Crystal, Space group, Case, Method, Remark, Magnetic moment [μB/atom], lab value
Co1 Ru3, "Imm2, No. 44", "[010] axis strained by +3%, remaining dimensions unchanged", DFT-LDA, -, 0.0, -
B6 Ce1, "Pm-3m, No. 221", -, GGA-PBEsol, -, 0.1, -
C7 Mn4 Ta3, "Cmcm, No. 63", -, GGA-PBE, -, 0.2, -
Co6 Ge1 Si5, "Pmm2, No. 25", uniaxial strain ε = -1.5% along [001], GGA-PBEsol, -, 0.2, -
Co2NiCu, I4/mmm, -, GGA-PBE, -, 1.0, -
Co3 Mn1, "P63/mmc, No. 194", -, DFT-LDA, doubtful, 0.0, "Co0.75Mn0.25 (alloy, Fm-3m): saturation moment per atom = 0.5 μB (magnetisation)"
B2 Co2 Fe1 Ni1, "Cm, No. 8", -, GGA-PBEsol, -, 0.7, -
Cr2 N4 Ti1 Zr1, "P2/m, No. 10", -, WC, -, 0.5, -
Cu1 O4 Sn3, "P4mm, No. 99", "biaxial ε_∥ = -0.8%, (100) plane", DFT-LDA, "doubtful: the run may have ended in a false, metastable or unconverged electronic or spin state", 0.0, -
Fe3Co3Pt2, Pmmm, -, optB88-vdW, -, 1.8, -
CsCl-type PdMn, -, -, GGA-PBE, not the ground state, 2.2, -
Cr2 Mg1 Se4, "Fd-3m, No. 227", pressurized to 5 GPa, r²SCAN+rVV10, -, 0.9, -
Fe1 Nd1 Ni4, "P-6m2, No. 187", uniaxial strain ε = -1.2% along [0001], GGA-PBEsol, -, 1.1, unstrained Fe1 Nd1 Ni4 (P6/mmm): saturation moment per atom = 0.895 μB
VMoS4, P-6m2, on the lattice of TaMoS4, DFT-LDA, -, 0.1, -
TiBO3, R-3c, on the lattice of LuBO3, GGA-PBEsol, -, 0.2, -
Cr1 N2 Ti1, "R-3m, No. 166", pressurized to 3 GPa, GGA-PBEsol, -, 0.5, -